DFT results

compound; symmetry; system; lab value; method; remark; result
Sr2MnWO6; P21/c; -; -; HSE; not the ground state; calculated band gap 2.5 eV
SrMgSb; I4/mmm; -; -; r²SCAN; -; "mass per unit volume 4.353 g/cc; average nearest-neighbor distance 3.194 Å; unit-cell parameter a 4.608 Å; lattice parameter c 16.79 Å; Mg-site bond length averaged over the 12 nearest neighbours 3.340 Å"
MgCd3SeTe3; P3m1; -2.4% biaxial strain in the (0001) plane; -; HSE; -; V/N 32 A^3/atom
NbTi4Mo5; P4/mmm; -; -; r²SCAN; -; calculated band gap 0.0 eV
ordered Sn2.5Si0.5C2; R3m; at 2 GPa; -; rev-vdW-DF2; doubtful: the k-mesh, or the interpolation on it, may be too coarse; electronic density of states near the Fermi level (within about 0.2 eV) 0.384 states/eV per atom
SnCdS2; P-3m1; -; -; GGA-PBEsol; -; incompressibility 70 GPa
TiFe2Sn; P4/mmm; -; TiFe2Sn (Fm-3m): volume = 13.96 Å³/atom (diffraction); GGA-PBEsol; -; V/N 13 A^3/atom
Ta2Mo5; C2/m; -; -; HSE; -; "electronic density of states near the Fermi level (within about 0.2 eV) 0.389 states/eV per atom; Voigt–Reuss–Hill shear modulus 119.3 GPa; modulus of elasticity (Hill average) 311.4 GPa; VRH Poisson's ratio 0.305; longitudinal wave velocity of the polycrystalline aggregate 5.850 km s⁻¹; polycrystalline transverse sound velocity 3.096 km s⁻¹"